Simulation summary

[DFT-PBE] Mg4ZnO5 (Immm), (001) surface, 15.1 Å film: surface energy σ = 2.14 J m-2
[DFT-PBEsol] (010)-oriented SnHfO₄ surface (Cmmm, #65), d_slab = 3.4 Å: surface energy σ = 2.09 J m-2
[DFT-PBEsol] Ta4Ti2NbVB8 (C2/m): average volume per atom = 11.4 Å³ per atom
[DFT-PBE] (0001)-oriented yttria surface (R-3c, #167), d_slab = 5.1 Å: ionization potential = 3.35 eV
[DFT (r2SCAN)] (100)-oriented ordered W₀.₅Mo₀.₅N surface (Imm2, #44), d_slab = 7.2 Å (remark: doubtful: it includes the strain energy of another functional's geometry): surface energy σ = 2.05 J m-2
[DFT-PBEsol] zinc sulphide, film, in (110) orientation,, thickness ≈ 10 Å, O substituted for the outermost S: electron affinity = 4.30 eV
[DFT-PBEsol] MgCd2ZnS4 (Pm), Cl substituting for S (next to 1 Cd, 2 Mg and 1 Zn), under -1.2% of biaxial strain in the (001) plane ({10-10} on the underlying hexagonal axes), 6.25% Cl: lattice parameter along the a axis = 6.464 angstrom, unit-cell parameter b = 3.950 angstrom, unit-cell parameter c = 7.193 angstrom, average bond length at the dopant site (4 nearest neighbors) = 2.737 angstrom, change in average atomic volume = 2.099 %
[DFT-PBE] monoclinic lanthanum borate: average volume per atom = 13.1 Å³ per atom; vs experiment: volume = 12.86 Å³/atom (diffraction)
[DFT (r2SCAN)] TiLaNO₂ (I2₁2₁2₁, #24), Zr_La defect, 1 out of 6: substitution energy E_sub = 1.88 eV
[optB86b-vdW+U] MgGdGa (P-62m): electronic DOS in a window of about ±0.4 eV centered on the Fermi energy = 0.396 states/eV per atom, electron spin polarization in an energy window around EF = 12.39 %, maximum site-projected spin moment = 6.907 μB
[optB88-vdW] VSnS4 (P2/m): electronic DOS in a window of about ±0.2 eV centered on the Fermi energy = 0.464 states/eV per atom, electron spin polarization in an energy window around EF = 56.61 %, maximum site-projected spin moment = 0.769 μB
[DFT-PBE] (010)-oriented Al₃Ga₂ScN₆ surface (C2/m, #12), d_slab = 4.5 Å: surface energy σ = 2.78 J m-2